r2SCAN meta-GGA run on In₂Ga₂P₂SbAs (space group #8) finished: cell volume per atom = 25.6 Å³ per atom
GFN1-xTB (tight binding) run on rock-salt AgCl, at a pressure of 4 GPa finished: cell volume per atom = 20.6 Å³ per atom [measured: AgCl (Fm-3m) at ambient pressure: volume = 21.33 Å³/atom (diffraction)]
r²SCAN+D3(BJ)-ATM run on α-Ti finished: cell volume per atom = 17.1 Å³ per atom [measured: volume = 17.66 Å³/atom (diffraction)]
r2SCAN meta-GGA run on Ga₃O₄ (space group #227), [001] axis strained uniaxially by +1.6% finished: cell volume per atom = 11.0 Å³ per atom
vdW-DF-C09 run on InPN₂ (space group #156) finished: cell volume per atom = 14.0 Å³ per atom
rev-vdW-DF2 run on PbSnS₂ (space group #8) finished: cell volume per atom = 25.5 Å³ per atom
PBE+U run on NiCrPO₅ (space group #15) finished: cell volume per atom = 11.1 Å³ per atom
SevenNet-l3i5 (machine-learned potential) run on Na₂Sr₆BiSbO₁₂ (space group #148) finished: cell volume per atom = 15.5 Å³ per atom
DFT (PBE) run on CuSO₄ (space group #31) finished: cell volume per atom = 13.2 Å³ per atom [measured: CuSO4 (Pnma): volume = 11.30 Å³/atom (diffraction)]
PET-OMAD-S (machine-learned potential) run on Li₂TaNbO₆ (space group #146), (0001) plane strained biaxially by +4.5% finished: cell volume per atom = 11.9 Å³ per atom
rigid-ion Morse (force field) run on CaSnO₃ (space group #160), at a pressure of 4 GPa (remark: doubtful) finished: cell volume per atom = 12.6 Å³ per atom [measured: CaSnO3 (Pm-3m) at ambient pressure: volume = 10.97 Å³/atom (diffraction)]
rigid-ion Morse (force field) run on ZrTi₃O₈ (space group #65) finished: cell volume per atom = 11.0 Å³ per atom
PET-OMat-S (machine-learned potential) run on AgAl (space group #194) finished: cell volume per atom = 16.9 Å³ per atom [measured: AgAl (R-3m): volume = 17.18 Å³/atom (diffraction)]
rigid-ion Morse (force field) run on CaSrSn₂O₆ (space group #123), at a pressure of 4 GPa finished: cell volume per atom = 12.9 Å³ per atom
PET-OMat-S+D3(BJ) (machine-learned potential) run on perovskite KMgF3 (space group Pm-3m) finished: cell volume per atom = 12.9 Å³ per atom [measured: volume = 12.70 Å³/atom (diffraction)]
DFT (PBEsol) run on GaAlSb₂ (space group #156), (112̄0) plane strained biaxially by -1% finished: cell volume per atom = 28.5 Å³ per atom
DFT-LDA run on Al₂PAs (space group #31) finished: cell volume per atom = 21.3 Å³ per atom
rev-vdW-DF2 run on PbBr₂ (space group #64), (001) plane strained biaxially by -0.5% finished: cell volume per atom = 36.0 Å³ per atom [measured: unstrained PbBr2 (Pnma): volume = 30.34 Å³/atom (diffraction)]
DFT (PBEsol) run on LiMg2 (space group P-3m1), +1.5% uniaxial strain along [11-20] finished: cell volume per atom = 21.7 Å³ per atom
SevenNet-0+D3(BJ) (machine-learned potential) run on LaInO₃ (space group #221) finished: cell volume per atom = 14.3 Å³ per atom [measured: LaInO3 (Pnma): volume = 13.97 Å³/atom (295 K, diffraction)]
vdW-DF-cx run on TaVO₅ (space group #10), at a pressure of 2.5 GPa finished: cell volume per atom = 12.2 Å³ per atom [measured: TaVO5 (Pnma) at ambient pressure: volume = 16.19 Å³/atom (diffraction)]
PET-OMat-S (machine-learned potential) run on Nb (space group Im-3m) finished: cell volume per atom = 18.3 Å³ per atom [measured: volume = 18.56 Å³/atom (diffraction)]
DFT (PBEsol) run on Sc₃AlN₄ (space group #13) finished: cell volume per atom = 10.5 Å³ per atom
DFT-LDA run on Sn (space group Pm-3m) finished: cell volume per atom = 27.0 Å³ per atom [measured: Sn (I41/amd): volume = 27.05 Å³/atom (diffraction)]